At the Boltzmann equation in r2SCAN+rVV10 level, Tl3AgTe2 (P21/c) shows an average phonon linewidth-to-frequency ratio at 300 K from the Boltzmann transport equation with r2SCAN of 12.60 %.
At the r2SCAN meta-GGA level, IrNdSi₃ (I4mm, tetragonal) (remark: 4f moments left out) shows a net magnetization of 0.00 μ_B/atom.
At the HSE06 hybrid DFT level, AlCdAgTe₃ (Cm, monoclinic) shows a computed smallest valence-to-conduction band separation at the same k-point of 1.29 eV.
According to r2SCAN meta-GGA, CuYSi₂ (Cmcm, orthorhombic) has a signed spin polarisation of the current (majority +, minority −) of 0.00 %, a smallest principal value of the plasma frequency tensor of 3.47 eV, a max. eigenvalue of the ω_p tensor of 4.08 eV, a ρλ product of 24.6 10⁻¹⁶ Ω m², a best-axis ρλ product of 22.4 10⁻¹⁶ Ω m² and a resistivity × electron MFP, worst axis of 27.1 10⁻¹⁶ Ω m².
At the r2SCAN meta-GGA level, AlZr₂Si₂ (P4/mbm, tetragonal) shows an enthalpy of formation of -0.69 eV per atom.
According to r2SCAN meta-GGA, FeYSi (P4/nmm, tetragonal) has a ρ_calc of 5.20 g cm⁻³, a decomposition energy (negative if stable) of 53 meV per atom and a DOS(E_F) of 0.34 per eV per atom.
At the DFT (PBEsol) level, NiZr₂ (I4/mcm, tetragonal) shows an enthalpy of formation of -0.35 eV per atom. In the lab, it shows a formation enthalpy of -112 kJ/mol (powder, calorimetry).
At the DFT (PBEsol) level, Heusler MnCo₂Si shows a phonon contribution to the resistivity at T = 300 K along the best-conducting axis of 10.57 μΩ-cm, a mean current spin polarization ⟨P⟩ (e-ph scattering only) of 100 %, a magnitude of the mean phonon-limited current spin polarization of 100 % and a max. current spin polarization P_max over all directions (e–ph scattering only) of 100 %.
At the r2SCAN meta-GGA level, Hf₇Sr₂O₁₆ (R3̄, rhombohedral) shows a cell volume per atom of 12.5 A^3/atom.
According to derived from AMSET without the carriers' screening of phonons (r2SCAN's bands fitted to HSE06's, with spin-orbit coupling), and from the phonons' Boltzmann equation (r2SCAN), Al₂Ge₂O₇ (C2/c, monoclinic) has a maximum n-type thermoelectric figure of merit at 900 K (κ_L scaled from 300 K) of 0.049.
According to r2SCAN meta-GGA, Cd₂HgS₃ (Cmc2₁, orthorhombic) (temperature: 300) has a c-axis lattice thermal conductivity at 300 K from the Boltzmann transport equation with r2SCAN of 1.77 W/(m K).
At the PBEsol, with HSE06's band energies level, stannite InZn₂CuS₄ (I4̄2m, tetragonal) shows a weighted electron mobility μ(m*_DOS/m_e)^(3/2) of 53 cm²/(V s) and an electron mobility along the c axis of a tetragonal, trigonal or hexagonal crystal of 570 cm²/(V s).
According to HSE06 hybrid DFT, Pb₂ZnBeAs₄ (I4̄, tetragonal) (remark: without spin-orbit coupling) has a computed energy gap of 0.18 eV.
According to r2SCAN+rVV10, LaCa₄Te₅ (I4/m, tetragonal) has a bulk modulus B_0 of 45 GPa.
At the r2SCAN meta-GGA level, Mg2CdSe3 (Cmc21) shows an enthalpy of formation of -1.24 eV per atom.
According to the Boltzmann equation for a metal (r2SCAN, scaled by Ziman's formula, with PBEsol's spin-orbit correction), Sc₂SbSe (Pmmn, orthorhombic) has a Ziman resistivity ρ_e-ph at T = 77 K (r²SCAN plus SOC correction, if any) of 3.13 μΩ-cm.
According to r2SCAN meta-GGA, AlScZn₃O₆ (R3m, rhombohedral) has a ρ_calc of 4.92 g cm⁻³, a decomposition energy (negative if stable) of 38 meV per atom and a cohesive energy of 5.13 eV per atom.
At the r2SCAN, static, by perturbation theory level, Sc₄Sr₃O₉ (R32, rhombohedral) shows a maximum co-polarised NLO coefficient d in the static limit of 0.82 pm/V and a powder-averaged static SHG coefficient of 0.563 pm/V.
At the r2SCAN meta-GGA level, CaMg2As2 (P-3m1) shows a ρ_calc of 3.40 g cm⁻³, a decomposition energy (negative if stable) of -107 meV per atom and a cohesive energy of 3.39 eV per atom. Experimentally, CaMg2As2 (P-3m1) has a density of 3.4 g/cm³ (Al2CaSi2 type, X-ray density).
At the r2SCAN+rVV10 level, a (201̄) slab of Sc₅GeS₅ (C2/m, monoclinic) shows a surface energy of 0.84 J/m2.
According to r2SCAN meta-GGA, the (11-22) surface of MgZr5In3 (P63/mcm) has a work function of 3.98 eV.
According to phonons alone in r2SCAN, at 300 K, VNb₂C₂ (C2/m, monoclinic) has an electron MFP at 300 K (r²SCAN, incl. SOC correction if any) of 6.0 nm and a resistivity due to electron-phonon scattering at 300 K of 26.31 μΩ-cm.
At the Boltzmann equation in the hybrid HSE06 level, CrY₂SbO₇ (Imma, orthorhombic) (temperature: 300) shows a mean ratio of phonon linewidth to phonon frequency at 300 K from the Boltzmann equation with HSE06 force constants of 3.81 % and an off-diagonal share of the lattice thermal conductivity at 300 K in an HSE06 BTE calculation of 19.10 %.
At the r2SCAN+rVV10 level, SiSe₂ (P4₂/nmc, tetragonal) shows an enthalpy of formation of -0.45 eV per atom. Experimentally, SiSe2 (Ibam) has a formation enthalpy of -180 kJ/mol (298 K, thermochemical tables).